Simulation summary

We ran LDA on LiPdGa2 in Fm-3m and found that its D(E) averaged from about 0.2 eV below to about 0.2 eV above EF is 0.234 states/eV per atom and its Fermi-surface average of vF is 10.45 10⁵ m/s. We ran PBE+D3 on alpha-LiNOSi (-3.6% uniaxial strain along [010]) and found that its conduction-band effective mass is 0.49 m_0. When Ni2SeTe in P-3m1 is calculated with PET-OMat-S (machine-learned potential), the average volume per atom is 17.0 Å^3/atom. When Co5Ge6HfNi in Cmm2, #35 (+1.5% uniaxial strain along [100]) is calculated with SevenNet-l3i5 (machine-learned potential), the average volume per atom is 13.4 Å^3/atom. When γ-CuTi-type AgTi (+0.8% biaxial strain in the (110) plane) is calculated with EAM (force field), the average volume per atom is 17.8 Å^3/atom. Experiment gives unstrained AgTi (P4/mmm) a volume of 17.17 Å³/atom (diffraction). We ran HSE06@PBE on α-quartz O2Si and found that its theoretical lowest direct band-gap energy E_dir is 8.095 eV. Experimentally, O2Si (P42/mnm) has an optical gap of 8.75 eV (single crystal, 290 K, optical absorption threshold). We ran GGA-PBE on ordered AlTa0.5Nb0.5N2O in P1, #1 and found that its conduction-band effective mass is 3.01 m_0. When a sheet of P is calculated with LDA, the IP is 6.48 eV. We ran GGA-PBEsol on AlLaO6Sc2 in R32, #155 and found that its conduction-band effective mass is 0.54 m_0. We ran LAK on O2PbTeTi in P4/mmm, #123 and found that its theoretical bandgap is 0.00 eV. When Ba2O6SnTi in Fm-3m, #225 is calculated with GGA-PBEsol, the formation energy is -2.75 eV per atom. We ran GGA-PBE on monoclinic AlGaO3 and found that its formation energy is -2.33 eV per atom. We ran PBE+rVV10L on CSi in P3m1, #156 and found that its energy difference ΔE with respect to the wurtzite phase is -2.77 meV/atom. When In4C2Ge in R3m (at 4 GPa) is calculated with LDA (remark: doubtful: the average over energy may be far from the value at the Fermi level itself, and can even change the other way), the D(E) averaged from about 0.2 eV below to about 0.2 eV above EF is 0.327 states/eV per atom. When ordered SrZr0.5Ti0.5O3 in P4/mcc, #124 is calculated with HSE, the theoretical bandgap is 4.13 eV. When Ga3AlO6 in Cm (+1.5% biaxial strain in the (001) plane) is calculated with GFN1-xTB (tight binding), the average volume per atom is 11.3 Å^3/atom. When InMg10Tl in C2, #5 is calculated with PET-MAD-S 1.6 (machine-learned potential), the average volume per atom is 22.7 Å^3/atom. We ran GGA-PBE on cubic BaF2 in Fm-3m (+1.6% uniaxial strain along [111]) and found that its softest optical mode frequency at q = 0 (negative if unstable) is 154.4 cm^-1 and its average ε∞ is 2.326. Experimentally, unstrained BaF2 (Fm-3m) has an electronic permittivity of 2.1. When ordered Rb0.5Li0.5TaO3 in Fm-3m, #225 is calculated with MACE-MPA-0+D3(BJ) (machine-learned potential), the polycrystalline longitudinal sound velocity is 6.936 km s⁻¹, the polycrystalline shear wave velocity is 4.018 km s⁻¹ and the Debye characteristic temperature from elastic data is 567.9 K. We ran GGA-PBEsol on CoNiRuSi6 in I4mm, #107 (at 1.5 GPa) and found that its average volume per atom is 13.2 Å^3/atom. We ran SevenNet-0 (machine-learned potential) on N5NbTi4 in R-3m, #166 (-1.5% uniaxial strain along [0001]) and found that its average volume per atom is 9.9 Å^3/atom. When MgGeO2 in Cmc21 is calculated with GGA-PBE (remark: doubtful: it includes the strain energy of another functional's geometry), the formation energy is -1.69 eV per atom. When CoSb6Te2 in P-62m is calculated with LDA, the density of states at the Fermi energy is 0.627 states/eV per atom. We ran HSE on a sheet of WMoS4 (on the lattice of WMoSe4) and found that its EA is 4.55 eV. When B2 AlRu in Pm-3m, #221 (-2.4% biaxial strain in the (001) plane) is calculated with GGA-PBE, the D(E) averaged from about 0.2 eV below to about 0.2 eV above EF is 0.760 states/eV per atom, the Fermi-surface average of vF is 5.672 10⁵ m/s, the total energy per atom referenced to zero strain is 16.57 meV/atom and the mean in-plane stress (negative in compression) is -8.369 GPa. When V2Sb2Ga2O9 in Pbam is calculated with r²SCAN, the max. atomic spin moment ms is 1.780 μ_B. When SnReS4 in P-6m2 is calculated with rVV10, the formation energy is -0.24 eV per atom. When LuRbSeTe in Pmm2, #25 is calculated with GGA-PBE, the conduction-band effective mass is 0.40 m_0. We ran GGA-PBEsol on O4TiV in Cmmm, #65 and found that its average volume per atom is 10.0 Å^3/atom. We ran MACE-MPA-0 (machine-learned potential) on CoHfNiSi2 in Cccm, #66 and found that its average volume per atom is 13.6 Å^3/atom. When Hf2O8TiW in Cmm2, #35 (-3.6% uniaxial strain along [001]) is calculated with LDA, the magnetic moment per atom is 0.00 μB/atom. When CSiTaZr in R3m, #160 (at 9 GPa) is calculated with GGA-PBEsol, the theoretical bandgap is 0.00 eV.